| formula | symmetry | case | functional | remark | computed direct band gap [eV] | measured |
|---|---|---|---|---|---|---|
| AlGa5P6 | P3m1 | - | PBE0@PBE | - | 2.907 | - |
| PbSi3C4 | Pmm2 | on the lattice of SnSi3C4 | PBE0 | - | 2.655 | - |
| BiMg14LiO16 | P4/mmm | - | PBEsol | - | 2.397 | - |
| GeSb2S4 | - | sheet | LDA | doubtful: the gap is so narrow that the bands may be crossed or inverted | 0.395 | - |
| SiGe | Pmma | -2.4% uniaxial strain along [001] | HSE06 | - | 0.972 | - |
| B2PN | - | sheet, +3% biaxial strain in its plane | r2SCAN | - | 2.383 | - |
| NbTaNa2O6 | P4/mmm | -3% biaxial strain in the (001) plane | PBE | - | 2.146 | - |
| Ge3Si3P4As2 | - | two-dimensional (2D) nanosheet | PBE | - | 1.898 | - |
| Fe3RuC4 | R3 | - | PBEsol | - | 0.467 | - |
| TiSnPb2O6 | P4/mmm | at 3 GPa | LDA | - | 1.768 | - |
| MgO | - | two-dimensional (2D) nanosheet | PBE | - | 3.805 | - |
| SnSi5 | P31m | - | GW (G₀W₀@PBE) | - | 0.939 | - |
| Li5TaO5 | C2/m | - | HSE06@PBE | - | 5.783 | - |
| AlInN2 | P3m1 | - | r2SCAN | - | 0.968 | Al0.5In0.5N (alloy, wurtzite, P63mc): optical gap 2.56 eV (film, sputtered on sapphire, degenerate n-type 10^20-10^21 cm-3, Burstein-Moss shifted) |
| PtSSe | - | two-dimensional (2D) nanosheet | PBEsol | - | 1.602 | - |
| Ge2SiN4 | Pm | -1% uniaxial strain along [010] | PBE | - | 3.237 | - |
| Al2InSb3 | P3m1 | - | PBE0@PBE | - | 2.172 | - |
| cubic double perovskite TaBiBa2O6 | - | +3% uniaxial strain along [111] | HSE06@PBE | - | 3.655 | TaBiBa2O6 (R-3): band gap 3.2 eV (film, 40 nm, optical absorption) |
| Ge2CO6 | C222 | - | PBEsol+D3 | - | 3.325 | - |
| YLuO3 | P3m1 | - | PBE | - | 4.377 | - |
| gamma-CuI | - | - | PBEsol+D3(BJ) | - | 1.286 | band gap 3.0 eV |
| wurtzite GaN | P63mc | at 5 GPa | PBE0@PBE | - | 3.799 | GaN (wurtzite, P63mc) at ambient pressure: band gap 3.5 eV |
| MoSTe | R3m | - | r2SCAN+rVV10 | - | 1.470 | - |
| AlGaBAs3 | P3m1 | - | GW (G₀W₀@PBE) | - | 0.730 | - |